Computed values

1. Br1 C1 N1 (I4mm, #107): HSE06+D3 average volume per atom 28 A^3/atom
2. Ag1 Al1 Cu1 Mn1 (F-43m, #216), (001) plane strained biaxially by -2%: PBEsol average volume per atom 14 A^3/atom
3. La3 O6 Sc2 Y1 (C2/m, #12), -0.5% uniaxial deformation along [001]: r2SCAN average volume per atom 20 A^3/atom
4. ordered Cu2Zn0.5Hg0.5GeSSe3 (Cm, #8): GAM average volume per atom 24 A^3/atom
5. Cu3 In2 (P-3m1, #164): PBEsol average volume per atom 16 A^3/atom
6. Cu1 Pt7 (Fm-3m, #225), +1% uniaxial deformation along [111]: PBEsol average volume per atom 15 A^3/atom [measured: unstrained Cu1 Pt7 (Fm-3m): volume = 14.77 Å³/atom (diffraction)]
7. O6 Ru2 V1 (Cmmm, #65): SevenNet-l3i5 (machine-learned potential) (remark: doubtful: it relaxed to a cell whose proportions differ from the given one's by over 8%) average volume per atom 11 A^3/atom
8. PtMo2Se4Te2 (P-6m2): rev-vdW-DF2 average volume per atom 23 A^3/atom
9. H4 I1 In1 Na2 O4 (P4/nmm, #129): GAM average volume per atom 15 A^3/atom
10. MgAu2Ga (Fm-3m), +0.8% biaxial strain in the (001) plane: PET-MAD-S 1.6 (machine-learned potential) average volume per atom 17 A^3/atom [measured: unstrained MgAu2Ga (P63/mmc): volume = 17.91 Å³/atom (297 K, diffraction)]
11. Ba1 Pb2 Te3 (P-3m1, #164), (0001) plane strained biaxially by +1%: rMS-RPBEl average volume per atom 39 A^3/atom
12. fcc Ar (Fm-3m): r2SCAN+D3(BJ) (remark: doubtful) average volume per atom 37 A^3/atom
13. ordered Zr0.75Ti0.25Se2 (Cmmm, #65): HSE06 average volume per atom 25 A^3/atom
14. Ag1 Cd1 Ti4 (Pmmn, #59): MACE-MPA-0 (machine-learned potential) average volume per atom 18 A^3/atom
15. Br4 Cl2 Sn3 (P-3m1, #164): rev-vdW-DF2 average volume per atom 33 A^3/atom
16. Al3 As1 N2 (Cmc2_1, #36): HSE06 average volume per atom 13 A^3/atom